Formula	Symmetry	Case	Functional	Volume [Å3/atom]	experimental value
Mo1 O6 W1	P21, no. 4	-	PET-OMat-S (machine-learned potential)	14.2	-
tetragonal perovskite KNbO3	-	-1.5% uniaxial strain parallel to [110]	WC	12.8	unstrained KNbO3 (P4mm): volume 12.98 Å³/atom (diffraction)
ZnGeO2	P4/nmm	-	rVV10	15.4	-
WMoO4	P-6m2	-0.5% uniaxial strain along [1-100]	DFT (LDA)	10.7	-
Cu2NiAg	R3m	-	MACE-MPA-0 (machine-learned potential)	13.4	-
Al2 Bi1 La1 O6	R32, no. 155	-	DFT-PBEsol	10.8	-
rhombohedral LaAlO3	R-3c, no. 167	+2% uniaxial strain parallel to [0001]	DFT-PBEsol	10.9	unstrained LaAlO3 (R-3c): volume 11.05 Å³/atom (diffraction)
Na3Li2F5	R-3m	-	revPBE+D3(BJ)	10.8	-
HfTiZr2O8	I-42m	-	DFT-r2SCAN	11.0	-
Cu3 In1	P-3m1, no. 164	at 4 GPa	PET-OMAD-S (machine-learned potential)	13.9	-
La2 Ni1 O10 Ti3	I-4m2, no. 119	+3% isotropic strain within the (110) plane	DFT-PBEsol	12.0	-
AlGaZnO4	R3m	-	DFT-PBEsol	10.3	-